DFT results

Task: estimate the LDA result for CoIr$_{3}$Ni$_{2}$Si$_{3}$ (P3m1) (remark: doubtful: it includes the strain energy of another functional's geometry).
Answer: E$_{f}$ -0.21 eV atom⁻¹

Q: What does MACE-MPA-0 (machine-learned potential) give for LaY2N3 (P-3m1)?
A: The mean atomic volume is 16.0 Å³ per atom.

Q: What does PET-OMat-S (machine-learned potential) give for BaFe$_{2}$O$_{6}$Pb (P4/mmm) (remark: without LO-TO splitting)?
A: The maximum zone-center phonon frequency (no LO-TO splitting) is 474 1/cm.

Task: estimate the r2SCAN result for AlAs$_{3}$AuIn (Cm) (at the lattice parameters of InGaAlAs$_{3}$).
Answer: electronic DOS in a window of about ±0.2 eV centered on the Fermi energy 0.505 states/eV per atom

Q: What does PBE give for Mn$_{6}$P$_{4}$Sn (P$\bar{6}$m2)?
A: The lattice constant a is 6.922 angstrom and the unit cell dimension c is 3.305 angstrom.

Task: estimate the PBE result for fluorite CdF2 (Fm-3m) (remark: without LO-TO splitting).
Answer: maximum zone-center phonon frequency (no LO-TO splitting) 287 1/cm
Experiment gives CdF2 (Fm-3m) a highest zone-centre phonon of 315 cm⁻¹ (300 K, Raman scattering).

Q: What does PBEsol give for KNaTa2O6 (P4/mmm) (remark: doubtful)?
A: The CBM effective mass is 0.39 mₑ.

Task: estimate the rigid-ion Morse (force field) result for CaO$_{4}$SrTi (I4mm) (-1% biaxial strain parallel to (001)).
Answer: mean atomic volume 13.0 Å³ per atom

Task: estimate the PET-OMat-S (machine-learned potential) result for CFe$_{3}$Sn (Pm$\bar{3}$m).
Answer: E$_{f}$ 0.01 eV atom⁻¹

Q: What does r2SCAN give for L10 CuNi?
A: The average electron speed at the Fermi level is 3.218 10⁵ m/s.

Q: What does LDA give for YGe2SbTe5 (P3m1) (+2.4% uniaxial strain along [0001], other dimensions held)?
A: The energy relative to the unstrained structure is 3.389 meV per atom and the applied uniaxial stress (σ > 0 for tension) is 1.653 GPa.

Q: What does SevenNet-0 (machine-learned potential) give for As$_{2}$GaIn$_{2}$P (Imm2)?
A: The lowest zone-center optical phonon frequency (negative if imaginary) is 55.47 1/cm.